Within r²SCAN, rhombohedral LiLuO2 [R-3m] is found to have a volume of 11.5 Å³ per atom.
Within r²SCAN, Pb3SnSiS7 [P63] is found to have a volume of 24.9 Å³ per atom.
Within r2SCAN+D4, trigonal HfTiS4 [P-3m1] is found to have a volume of 21.2 Å³ per atom.
orthorhombic K2Be3SiAs4 [C222] was studied in r²SCAN, where its volume equals 20.4 Å³ per atom.
orthorhombic BiGaO3 [Pmc2_1] was studied in r²SCAN, where its volume equals 13.3 Å³ per atom.
Within r²SCAN, CdZnGe2O6 [C2/c] is found to have a volume of 11.9 Å³ per atom.
tetragonal NaTl3Te4 [I422] was studied in r2SCAN+rVV10, where its volume equals 32.0 Å³ per atom.
Within HSE06+D3, InGa3Te4 [R3m] is found to have a volume of 29.9 Å³ per atom.
Within r²SCAN, tetragonal Li2BaTa2O7 [I4/mmm] is found to have a volume of 12.0 Å³ per atom.
Within r²SCAN, orthorhombic HfWSi [Pnma] is found to have a volume of 16.4 Å³ per atom.
Within r²SCAN, tetragonal Mg3PdPt2 [P4/mmm] is found to have a volume of 15.5 Å³ per atom.
Measurements on RbF (Fm-3m) find a volume of 22.43 Å³/atom (diffraction). Within r2SCAN+rVV10, B1 rubidium fluoride is found to have a volume of 21.8 Å³ per atom.